{"formula": "In4LuS8Sc", "sg": "#12", "case": "-1% biaxial strain in the (010) plane", "xc": "PET-OMAD-S (machine-learned potential)", "remark": "without LO-TO splitting", "highest zone-center phonon frequency [cm-1]": 292}
{"formula": "Bi2OS2", "sg": "C2/m", "xc": "HSE06+D3(BJ)", "calculated band gap [eV]": 1.92, "experiment": "Bi2OS2 (P4/nmm): optical gap 0.99 eV (from a Tauc plot that assumes a direct transition, at an unstated temperature, by diffuse reflectance, on a powder)"}
{"formula": "AsB6P2Sb3", "sg": "#156", "case": "-2.4% biaxial strain in the (10-10) plane, other dimensions held", "xc": "DFT-r2SCAN", "lowest optical phonon at the zone centre (negative if imaginary) [cm⁻¹]": 65.76}
{"formula": "Sc2InAlN4", "sg": "R-3m", "case": "+0.75% biaxial strain in the (0001) plane", "xc": "DD-r2SCANH", "calculated band gap [eV]": 2.59}
{"formula": "CCu2Ti2", "sg": "#166", "xc": "BLYP", "remark": "doubtful: it includes the strain energy of another functional's geometry", "formation energy [eV/atom]": -0.38}
{"formula": "BrClI4", "sg": "#1", "xc": "rVV10", "volume [Å³/atom]": 39.5}
{"formula": "Al2NP", "sg": "#26", "case": "at 12 GPa", "xc": "DFT-PBEsol", "volume [Å³/atom]": 13.6}
{"formula": "Ga3InS2Te2", "sg": "#156", "case": "at 3 GPa", "xc": "rVV10", "lowest optical phonon at the zone centre (negative if imaginary) [cm⁻¹]": 27.72}